Simulation summary

GGA-PBEsol predicts that YScCO [P63mc] has a Debye characteristic temperature from elastic data of 514.1 K.
revTPSS gives L12 trinickel aluminide (-1% uniaxial strain along [001]) a DOS within ~0.2 eV of EF of 0.716 states/eV per atom, a ⟨vF⟩ of 2.706 10⁵ m/s, a near-EF spin polarization of -55.55 % and a maximum spin magnetic moment on a single atom of 0.295 μB. In the lab, unstrained Ni3Al (cubic Cu3Au type (L1_2), Pm-3m) shows an ordered moment of 0.075 μB (for Ni, magnetisation).
optB88-vdW gives Au2CdSiTe4 [I-42m, #121] a mean atomic volume of 32.4 Å³/atom.
GGA-PBEsol gives TaNbW2Mo8 [P-1, #2] (+1.2% biaxial strain in the (100) plane) a DOS within ~0.4 eV of EF of 0.515 states/eV per atom and a half-trace of the in-plane stress tensor (compression negative) of 5.141 GPa.
r2SCAN+D3(BJ) gives Ga3Al3P2As4 [P3m1, #156] (remark: doubtful: it includes the strain energy of another functional's geometry) an enthalpy of formation of -0.54 eV/atom.
vdW-DF-cx gives BeZn4Se3Te2 [Imm2, #44] (remark: doubtful: it includes the strain energy of another functional's geometry) an enthalpy of formation of -0.53 eV/atom.
r²SCAN predicts that B2 rhodium aluminide [Pm-3m, #221] (-3% biaxial strain in the (110) plane) has a mass density of 8.493 g/cm³, a mean nearest-neighbour distance of 2.501 angstrom, a minimum first-shell distance around Al of 2.501 angstrom, a largest Al–ligand distance in the first coordination shell of 2.592 angstrom and a strain perpendicular to the (110) plane of 2.215 %. As measured, unstrained RhAl (Pm-3m) has a density of 8.1 g/cm³ (X-ray).
HSE gives Rb2AuCuSe2 [C2/m, #12] a computed minimum vertical band gap of 2.427 eV.
PET-MAD-S 1.6 (machine-learned potential) gives BaCuP [P63/mmc] (remark: without LO-TO splitting) a highest phonon wavenumber at q = 0 (without LO–TO splitting) of 218 cm⁻¹.
r²SCAN gives In2GaAlSb2As2 [P1, #1] an average electron effective mass of 0.04 m_e.
LDA+SOC predicts that CsK2As [Fm-3m, #225] (remark: doubtful: it includes the strain energy of another functional's geometry) has an enthalpy of formation of -0.36 eV/atom.
r2SCAN+SOC gives Al4PAsSb2 [Cm] an enthalpy of formation of -0.41 eV/atom.